Simulation summary

At the DD-r2SCANH with spin-orbit coupling level, triclinic CaGe₂O₅ shows a calculated energy band gap of 6.11 eV.
At the HSE06 hybrid DFT level, BeP₂ (space group No. 15) shows a calculated energy band gap of 1.55 eV.
According to DFT (PBEsol), La₈PdAu₄ (space group No. 166) has a calculated energy band gap of 0.00 eV.
At the r2SCANh level, LiTaO2 (space group P63/mmc) shows a calculated energy band gap of 2.69 eV.
According to r2SCAN meta-GGA, Ti₆Zn₅In (space group No. 123) has a calculated energy band gap of 0.00 eV.
According to optB86b-vdW, PbPdF4 (space group I4/mcm) has a calculated energy band gap of 1.01 eV.
According to DD-r2SCANH with spin-orbit coupling, SnNb2O6 (space group C2/c) has a calculated energy band gap of 2.83 eV. As measured, it has an optical gap of 2.3 eV (powder, diffuse reflectance).
According to DD-RSH-CAM with spin-orbit coupling, Mg₅ZnO₆ (space group No. 12) has a calculated energy band gap of 7.43 eV.
According to DD-RSH-CAM with spin-orbit coupling, Sr₂MgWO₆ (space group No. 87) has a calculated energy band gap of 5.74 eV. Experiment gives it a band gap of 3.6 eV (powder, diffuse reflectance).
At the HSE06 hybrid DFT level, BeGeAsP (space group No. 9) shows a calculated energy band gap of 1.39 eV.
At the HSE06 hybrid DFT level, CaFe2O4-type SrY₂O₄ shows a calculated energy band gap of 5.33 eV. When it is measured, the band gap is 6.1 eV (vacuum-ultraviolet reflectance).
At the HSE06 hybrid DFT level, Al₂Si₂O₇ (space group No. 15) shows a calculated energy band gap of 7.17 eV.